- Ti3SnC in P4/mbm, #127, (100) facet, 11.8 Å film: r2SCAN meta-GGA near-Fermi-level density of states (DOS, window half-width ≈ 0.2 eV) 0.949 states/eV per atom
- rutile-type iridium oxide: DFT-LDA near-Fermi-level density of states (DOS, window half-width ≈ 0.4 eV) 0.464 states/eV per atom
- ZrMoCN in P3: DFT (PBEsol) near-Fermi-level density of states (DOS, window half-width ≈ 0.4 eV) 0.470 states/eV per atom
- Ba8Pd3Cu in R-3m, #166, neutral vacant barium site (next to 3 Pd), 24-atom cell: HSE06 hybrid DFT near-Fermi-level density of states (DOS, window half-width ≈ 0.4 eV) 0.606 states/eV per atom
- strontium stannate (SrSnO3) in C222_1, #20, chlorine substitutional on oxygen (site 1 of 4), 1 in 24: rVV10 (remark: doubtful: it includes the strain energy of another functional's geometry) substitution energy 2.8 eV
- ScFe4Si2 in P4_2/mnm, #136, (001) facet, 9.3 Å film: r2SCAN meta-GGA (remark: doubtful) E_vac − E_F 4.6 eV
- B5PAs3Sb in R3m, (11-20) surface, 6.8 Å film: r2SCAN+D3(BJ)-ATM (remark: doubtful: it includes the strain energy of another functional's geometry) surface energy γ 1.5 J/m²
- TlHfS2F in P2_1/m, #11, (010) facet, 3.6 Å film: DFT (PBEsol) surface energy γ 0.4 J/m²
- Nb6WZn in I4/mmm, #139, copper substitutional on zinc, 1 in 4: HSE06 hybrid DFT near-Fermi-level density of states (DOS, window half-width ≈ 0.4 eV) 0.832 states/eV per atom
- ZrCuGe in I4/mmm, Si substituting for Ge, 1 in 10: HISS near-Fermi-level density of states (DOS, window half-width ≈ 0.4 eV) 0.233 states/eV per atom
- SrCaRhGa in R3m, #160, (11-20) facet, 8.5 Å film: PET-OMAD-S (machine-learned potential) surface energy γ 0.7 J/m²
- BaPtTeO6 in P312, #149, (11-20) facet, 7.9 Å film: HISS (remark: doubtful: the cells may differ in a second way, such as a distortion that only some of them made, so their differences needn't come from the stated change) calculated band gap 2.9 eV
- VIr2Al8 in Immm, #71: DFT (PBEsol) lowest zone-center optical phonon frequency (negative if imaginary) 108.7 1/cm
- orthorhombic antiperovskite Sr3SiO, tin substitutional on silicon, 1 in 8: HSE06 hybrid DFT calculated widest DOS gap near the Fermi level E_F 0.773 eV, calculated occupied-unoccupied gap 0.773 eV; vs expt.: Sr3SiO (Pnma): optical gap = 0.84 eV (from a Tauc plot for a direct gap, at room temperature, by diffuse reflectance, on a pressed powder)
- Zr2PtPdAlGa in Amm2, #38: SG4 near-Fermi-level density of states (DOS, window half-width ≈ 0.4 eV) 0.617 states/eV per atom
- Pb4SnSe2Te3 in I4mm, #107, (100) facet, 4.4 Å film: HSE06 hybrid DFT ⟨d_NN⟩ 2.908 Å, distance between the top and bottom atomic planes of the slab 4.125 Å, smallest interatomic separation 2.815 Å
- MgZnGa4Se6Te2 in C2, #5: r2SCAN meta-GGA E_form -0.7 eV atom⁻¹
- Ru2CoNi2Al5 in P4mm, #99: r2SCAN meta-GGA length of lattice vector a 2.948 Å, c-axis length 14.19 Å, theoretical density 6.912 g/cm³, ⟨d_NN⟩ 2.513 Å, smallest interatomic separation 2.470 Å
- Au3CuIn in P2_1/c, #14, (001) facet, 8.3 Å film: DFT (PBEsol) E_vac − E_F 4.6 eV
- InNiO3 in Pnma, #62, (001) facet, 10.2 Å film: HSE06 hybrid DFT ionization potential (IP) 6.4 eV
- Ba2HgPSb in P21/m: r2SCAN meta-GGA cell volume per atom 36 A^3/atom
- BaPt2As2 in I4/mmm, #139, silicon substitutional on arsenic, 1 in 10: PET-MAD-S 1.6 (machine-learned potential) substitution energy 0.0 eV
- HfNbTi3C5 in I4mm, #107, (110) facet, 8.8 Å film: DFT (PBEsol) surface energy γ 1.8 J/m²
- AgCu2GaS4 in Pmn21, Zn substituting for Ga, 1 in 4: DFT (PBEsol) near-Fermi-level density of states (DOS, window half-width ≈ 0.4 eV) 0.641 states/eV per atom